| crystal | space group | system | experiment | theory | volume per atom [Å³ per atom] |
|---|---|---|---|---|---|
| HgTe | F-43m | - | volume 33.70 Å³/atom (diffraction) | Stillinger-Weber (force field) | 33.7 |
| TaSiP2 | Amm2, orthorhombic | - | - | GGA-PBEsol | 15.3 |
| wurtzite cadmium telluride | P63mc, hexagonal | +1% biaxial strain in the (11-20) plane | unstrained CdTe (F-43m): volume 34.01 Å³/atom (diffraction) | Stillinger-Weber (force field) | 34.9 |
| ScCu2Al3 | P6/mmm, hexagonal | - | - | r²SCAN-L | 15.5 |
| CuInTe2 | I-42d | -3% uniaxial strain along [100] | unstrained CuInTe2 (I-42d): volume 29.33 Å³/atom (diffraction) | PET-OMAD-S (machine-learned potential) | 29.6 |
| Sr2YLuAg2Se6 | Cm, monoclinic | - | - | r²SCAN | 25.9 |
| Ga3AlBP5 | R3m, rhombohedral | - | - | r²SCAN | 18.6 |
| MgPb2As2 | C2/m, monoclinic | - | - | HSE | 26.9 |
| Sr2SnO2SeS | Cm, monoclinic | +1% biaxial strain in the (100) plane | - | r²SCAN | 21.0 |
| ordered AgGaS0.5Se1.5 | R3m, rhombohedral | - | - | r²SCAN+D3(BJ) | 22.4 |
| ordered Mg0.5Cd0.25Zn0.25O | R-3m, rhombohedral | - | - | MACE-MPA-0 (machine-learned potential) | 10.7 |
| Sn4HgPbS2Te4 | Cm, monoclinic | - | - | GGA-PBEsol | 29.1 |